Simulation summary

Q: What does r²SCAN give for B2 TiRu in Pm-3m (+2.4% uniaxial strain along [110])?
A: The wavenumber of the lowest-lying optical phonon at the Brillouin zone centre (negative if imaginary) is 215.6 cm⁻¹.

Task: estimate the r²SCAN+D3(BJ) result for delafossite ScCuO2 in R-3m.
Answer: wavenumber of the lowest-lying optical phonon at the Brillouin zone centre (negative if imaginary) 137.6 cm⁻¹, average high-frequency dielectric constant 5.537, polarization-averaged long-wavelength refractive index 2.353 and double refraction (ne − no) -0.193

In experiments on RbI (rock-salt, Fm-3m) at ambient pressure, the electronic permittivity is 2.63 (square of optical refractive index).
Q: What does GGA-PBE give for RbI in P63/mmc (1 GPa, relaxed from P63/mmc)?
A: The wavenumber of the lowest-lying optical phonon at the Brillouin zone centre (negative if imaginary) is 51.66 cm⁻¹ and the average high-frequency dielectric constant is 2.846.

Task: estimate the MACE-MPA-0 (machine-learned potential) result for AuLiGa2 in Fm-3m.
Answer: wavenumber of the lowest-lying optical phonon at the Brillouin zone centre (negative if imaginary) 97.95 cm⁻¹

Q: What does GGA-PBEsol give for KLuS2 in R-3m (+3% (10-10) biaxial strain)?
A: The wavenumber of the lowest-lying optical phonon at the Brillouin zone centre (negative if imaginary) is 85.67 cm⁻¹, the average high-frequency dielectric constant is 5.037 and the polarization-averaged long-wavelength refractive index is 2.244.

Q: What does PET-OMat-S (machine-learned potential) give for RuMoN2 in P3m1?
A: The wavenumber of the lowest-lying optical phonon at the Brillouin zone centre (negative if imaginary) is 80.63 cm⁻¹.

Q: What does GGA-PBEsol give for ordered Mg0.5Zn0.5O in P-3m1 ([11-20] axis strained uniaxially by +2.4%)?
A: The wavenumber of the lowest-lying optical phonon at the Brillouin zone centre (negative if imaginary) is 76.78 cm⁻¹.

Q: What does GGA-PBEsol give for TlNa2 in P6/mmm?
A: The wavenumber of the lowest-lying optical phonon at the Brillouin zone centre (negative if imaginary) is -37.53 cm⁻¹.

Task: estimate the GGA-PBEsol result for La2FeHfS6 in Fm-3m.
Answer: wavenumber of the lowest-lying optical phonon at the Brillouin zone centre (negative if imaginary) -171.7 cm⁻¹

Task: estimate the GFN1-xTB (tight binding) result for GeSi5 in P3m1 (at 3 GPa).
Answer: wavenumber of the lowest-lying optical phonon at the Brillouin zone centre (negative if imaginary) 68.39 cm⁻¹

Task: estimate the GGA-PBEsol result for ordered Hf0.5Zr0.25Ti0.25O2 in I-42m.
Answer: wavenumber of the lowest-lying optical phonon at the Brillouin zone centre (negative if imaginary) 65.91 cm⁻¹, average high-frequency dielectric constant 5.586, polarization-averaged long-wavelength refractive index 2.364 and double refraction (ne − no) -0.133

Q: What does PET-OMat-S (machine-learned potential) give for VTi2ZrN4 in P2/m?
A: The wavenumber of the lowest-lying optical phonon at the Brillouin zone centre (negative if imaginary) is -43.77 cm⁻¹.

Task: estimate the EAM (force field) result for TaW2 in Fmmm (-2.4% biaxial strain in the (001) plane).
Answer: wavenumber of the lowest-lying optical phonon at the Brillouin zone centre (negative if imaginary) 85.62 cm⁻¹

Task: estimate the GGA-PBEsol result for GaAlCO in P3m1 ([0001] axis strained uniaxially by +2.4%).
Answer: wavenumber of the lowest-lying optical phonon at the Brillouin zone centre (negative if imaginary) 150.3 cm⁻¹

Q: What does non-SCC DFTB (tight binding) give for α-quartz SiO2 in P3121 (-1% biaxial strain in the (0001) plane)?
A: The wavenumber of the lowest-lying optical phonon at the Brillouin zone centre (negative if imaginary) is 116.0 cm⁻¹.

Q: What does GGA-PBEsol give for a sheet of Sn2SSe (on the lattice of Pb2SSe)?
A: The wavenumber of the lowest-lying optical phonon at the Brillouin zone centre (negative if imaginary) is 43.36 cm⁻¹.

Task: estimate the MACE-MPA-0 (machine-learned potential) result for Cd4Hg2S3Se3 in P3m1.
Answer: wavenumber of the lowest-lying optical phonon at the Brillouin zone centre (negative if imaginary) 18.31 cm⁻¹

Task: estimate the GFN1-xTB (tight binding) result for fluorite-type NiSi2 (+1.5% (001) biaxial strain).
Answer: wavenumber of the lowest-lying optical phonon at the Brillouin zone centre (negative if imaginary) 162.0 cm⁻¹

Task: estimate the GFN1-xTB (tight binding) result for GaAlP2 in P-4m2 (+1% biaxial strain in the (001) plane).
Answer: wavenumber of the lowest-lying optical phonon at the Brillouin zone centre (negative if imaginary) 83.82 cm⁻¹

Task: estimate the PET-OMat-S (machine-learned potential) result for Li4AgCuAs2 in R3m.
Answer: wavenumber of the lowest-lying optical phonon at the Brillouin zone centre (negative if imaginary) 55.24 cm⁻¹

Experiment gives unstrained LiH (Fm-3m) an electronic permittivity of 3.61 and a refractive index of 1.9847 (at 589.2 nm, 298 K, prism refraction).
Q: What does GGA-PBEsol give for LiH in Fm-3m (+5.4% shear strain between [110] and [001])?
A: The wavenumber of the lowest-lying optical phonon at the Brillouin zone centre (negative if imaginary) is 625.5 cm⁻¹, the average high-frequency dielectric constant is 4.725 and the polarization-averaged long-wavelength refractive index is 2.174.

Q: What does optB88-vdW give for WSSe in R3m?
A: The wavenumber of the lowest-lying optical phonon at the Brillouin zone centre (negative if imaginary) is 194.5 cm⁻¹.

Q: What does GGA-PBEsol give for CuCo2BiO4 in C2/m?
A: The wavenumber of the lowest-lying optical phonon at the Brillouin zone centre (negative if imaginary) is 48.08 cm⁻¹.

Task: estimate the GFN1-xTB (tight binding) result for SbAl5P3As3 in Cm.
Answer: wavenumber of the lowest-lying optical phonon at the Brillouin zone centre (negative if imaginary) 51.70 cm⁻¹